compound & space group & system & functional & remark & result & lab value \\
\hline
trivanadium tetrasulfide (V3S4) & #176 & I_S (4-fold site), 1 of 16 replaced & SevenNet-l3i5 (machine-learned potential) & - & ΔE_sub 1.53 eV & - \\
Co3Ag & #187 & (11-20) facet, 5.2-Å-thick slab & PBEsol+DMFT & - & largest local d moment surviving at long times in the paramagnet 1.489 μ_B; largest instantaneous d-shell magnetic moment 1.822 μ_B; quasiparticle mass renormalisation 3.931 & - \\
MgLa3Zn4 & #166 & - & HSE06 hybrid DFT & doubtful: it includes the strain energy of another functional's geometry & formation energy per atom -0.30 eV per atom & - \\
Y6P2As3Sb & #12 & - & GGA-PBEsol & - & formation energy per atom -1.53 eV per atom & - \\
CoNi2Au6Ga6 & R3 & - & HSE06 hybrid DFT & - & N(E) within ~0.4 eV of EF 0.351 states/eV per atom & - \\
Y2Ni6B & #225 & - & GGA-PBEsol & without LO-TO splitting & ω_max(Γ) 549 cm⁻¹ & - \\
potassium metatantalate (KTaO3) & #12 & Ge_Ta, 1 of 6 replaced & HSE06 hybrid DFT & - & computed widest gap in the density of states around EF 2.924 eV; computed electronic gap between occupied and empty levels 2.593 eV; net magnetic moment of the simulation cell (spin only) 1 μ_B; largest on-site spin moment 0.777 μ_B & undoped KTaO3 (Pm-3m): band gap 3.5 eV (powder, diffuse reflectance) \\
AgAl6 & #166 & - & GGA-PBEsol & - & elastic stiffness constant C33 134.0 GPa; elastic stiffness constant C44 38.96 GPa; νH 0.344; longitudinal wave velocity of the polycrystalline aggregate 5.757 km s⁻¹; polycrystalline transverse sound velocity 2.806 km s⁻¹; Debye temperature from elastic constants 370.9 K & - \\
eta-AuSn4 & #68 & - & vdW-DF & - & N(E) within ~0.4 eV of EF 0.485 states/eV per atom & - \\
MgAuIn & #189 & neutral V_Au (next to 3 In and 6 Mg), supercell size: 27 atoms, reference: pure elements & PET-OMat-S (machine-learned potential) & - & defect formation enthalpy ΔHf 1.36 eV & - \\
strontium hafnium oxide (SrHfO3) & #62 & - & evGW0@r2SCAN & - & computed widest gap in the density of states around EF 6.163 eV; computed electronic gap between occupied and empty levels 6.163 eV & SrHfO3 (Pnma): band gap 6.1 eV (film, spectroscopic ellipsometry) \\
ZnCd2Hg4STe6 & #8 & - & optPBE-vdW & doubtful: it includes the strain energy of another functional's geometry & formation energy per atom -0.23 eV per atom & - \\
sodium yttrium oxide (NaYO2) & #15 & neutral V_Y (site 1 of 2), 32 atoms/cell & PBE0 & - & computed widest gap in the density of states around EF 4.383 eV; computed electronic gap between occupied and empty levels 0.466 eV; net magnetic moment of the simulation cell (spin only) 3 μ_B; largest on-site spin moment 0.725 μ_B & - \\
Pd6Zn2B & #225 & (111) facet, 9.1-Å-thick slab & BEEF-vdW & - & work function φ 4.93 eV & - \\
Ba3Ru2BiO9 & #164 & - & r2SCAN meta-GGA & - & N(E) within ~0.4 eV of EF 0.570 states/eV per atom & - \\
trivanadium heptaoxide (V3O7) & #59 & neutral v_O (site 1 of 3), 40-atom supercell, O-rich conditions & MS1 & doubtful: it includes the strain energy of another functional's geometry & defect formation enthalpy ΔHf 1.99 eV & - \\